Simulation summary

When tetragonal Pb2HfSnO6 in P4/mmm is calculated with DFT (PBE), the E_form is -1.94 eV atom⁻¹.

We ran PBE+D3(BJ) on trigonal Cd2HgS2Se in P3m1 and found that its bulk modulus is 53 GPa.

When tetragonal ordered Ga0.5Al0.5P in P-4m2 (+1.5% uniaxial strain along [100]) is calculated with GFN1-xTB (tight binding), the average volume per atom is 22.1 A^3/atom.

We ran r2SCAN meta-GGA on orthorhombic SrCo4BiO7 in Cmc2_1 and found that its net magnetization is 0.01 Bohr magnetons per atom.

When Fe2Co2PtNi3 in Pmm2 is calculated with SevenNet-0 (machine-learned potential), the Hill shear modulus is 48.96 GPa, the polycrystalline Young's modulus (Hill) is 134.8 GPa, the ν (Hill average) is 0.376, the longitudinal sound speed in the polycrystalline material is 4.807 km/s, the isotropic aggregate VS is 2.140 km/s and the elastic-constant Debye temperature TD is 317.0 K.

When alpha-quartz SiO2 (-1.2% biaxial strain in the (0001) plane) is calculated with PET-MAD-S 1.6 (machine-learned potential), the strain energy is 1.053 meV atom⁻¹ and the average in-plane normal stress (+ tensile, − compressive) is -1.118 GPa.

We ran DFT (PBE) on monoclinic Tl3AsSe2S in Cm (+0.8% uniaxial strain along [001]) and found that its cell length a is 7.855 angstrom, its unit-cell parameter b is 10.07 angstrom, its unit cell dimension c is 6.422 angstrom, its ρ is 6.679 g/cm³, its ⟨dNN⟩ is 2.640 angstrom and its shortest bond length from Tl to its first coordination sphere is 3.006 angstrom.

When monoclinic ordered In0.75Al0.25P in Pm is calculated with DFT (PBEsol), the average volume per atom is 24.0 A^3/atom.

Experimentally, unstrained TiO2 (I41/amd) has a volume of 11.17 Å³/atom (diffraction). When anatase TiO2 (+1.5% biaxial strain in the (001) plane) is calculated with CHGNet 0.3.0 (machine-learned potential), the average volume per atom is 11.8 A^3/atom.

When TaCr2MoCN3 in P3m1 is calculated with SevenNet-l3i5 (machine-learned potential), the E_form is -0.27 eV atom⁻¹.

When pyrite-type CdS2 in Pa-3 is calculated with DFT (PBEsol), the lowest zone-center optical phonon frequency (negative if imaginary) is 51.93 cm-1, the average electronic part of the relative permittivity is 8.048, the long-wavelength index of refraction (isotropic average) is 2.837 and the Δn (ne − no) is 0.000.

We ran r2SCAN meta-GGA on rhombohedral Ta5V2C6Si in R3m (+3% biaxial strain in the (0001) plane) and found that its perpendicular strain ε⊥ along the (0001) normal is -2.384 %.

We ran DFT (PBEsol) on rhombohedral WNbC in R3m and found that its ρ is 12.29 g/cm³, its ⟨dNN⟩ is 2.129 angstrom, its cell length a is 3.032 angstrom, its unit cell dimension c is 14.71 angstrom and its ⟨d⟩ from the Nb site to its 3 NNs is 2.167 angstrom.

We ran HSE06 hybrid DFT on a sheet of SnSe and found that its valence band maximum below the vacuum level is 4.37 eV.

When rhombohedral PbGePAs in R3m (at 4 GPa) is calculated with PET-MAD-S 1.6+D3(BJ) (machine-learned potential), the average volume per atom is 25.9 A^3/atom.

We ran HSE06 hybrid DFT on rhombohedral PbCdSeTe in R3m and found that its computed electronic band gap is 0.43 eV.

When tetragonal TiBrCl in P4/nmm is calculated with TPSS (remark: doubtful: it includes the strain energy of another functional's geometry), the E_form is -1.12 eV atom⁻¹.

When monoclinic MgAl2S2Se2 in C2 is calculated with PBE0@PBE, the computed lowest direct bandgap is 4.634 eV.

When orthorhombic WTiO4 in Cmmm is calculated with PET-OMAD-S (machine-learned potential) (remark: without LO-TO splitting), the highest Γ-point phonon frequency is 694 cm-1.

When monoclinic ordered Hg0.5Zn0.5S in Cm (-1.5% uniaxial strain along [010]) is calculated with SCAN, the harmonic mean of the directional hole effective masses is 0.286 m_e.

We ran DFT (PBEsol) on cubic Ti3Ag in Pm-3m (-1% biaxial strain in the (001) plane) and found that its density of states N(E) averaged over approximately EF ± 0.2 eV is 1.847 states/eV per atom and its average vF is 1.589 10⁵ m/s.

When trigonal ordered Sn0.375Si0.625 in P3m1 is calculated with revPBE, the density of states N(E) averaged over approximately EF ± 0.2 eV is 0.229 states/eV per atom.

Experimentally, IrGe (Pnma) has a volume of 15.37 Å³/atom (diffraction). When orthorhombic IrGe in Pnma is calculated with PET-OMat-S (machine-learned potential), the average volume per atom is 16.0 A^3/atom.

We ran MACE-MPA-0 (machine-learned potential) on La4Mn3RuSi4 in Pmm2 and found that its E_form is -0.59 eV atom⁻¹.

When Ta2Mo in P-3m1 is calculated with PET-OMAD-S (machine-learned potential), the Hill shear modulus is 60.62 GPa, the polycrystalline Young's modulus (Hill) is 165.3 GPa, the second-order elastic constant C11 is 280.4 GPa, the second-order elastic constant C12 is 163.4 GPa, the second-order elastic constant C13 is 170.9 GPa and the second-order elastic constant C33 is 245.7 GPa.

When tetragonal LiFeF4 in I4_1/amd (at 2.5 GPa) is calculated with mBJ (remark: not the ground state), the computed electronic band gap is 3.03 eV.

We ran LAK on beta-Ti3Au in Pm-3n and found that its E_form is -0.29 eV atom⁻¹.

When GaBAsSb in R3m is calculated with DFT (PBE), the bulk modulus is 74 GPa.

We ran r²SCAN+D3(BJ) on hexagonal MoSeTe in P-6m2 and found that its lowest zone-center optical phonon frequency (negative if imaginary) is 25.30 cm-1.

When triclinic Rb2NiZn3F10 in P-1 is calculated with PBE+U, the maximum spin magnetic moment on a single atom is 1.840 Bohr magnetons.

We ran DFT (PBEsol) on trigonal ordered Ga0.75Al0.25P in P3m1 (+2% uniaxial strain along [0001]) and found that its electron effective mass m* is 0.29 m_e.

We ran DFT (PBEsol) on YSc2InN4 in I-4m2 (+1.5% biaxial strain in the (001) plane) (remark: without LO-TO splitting) and found that its highest Γ-point phonon frequency is 534 cm-1.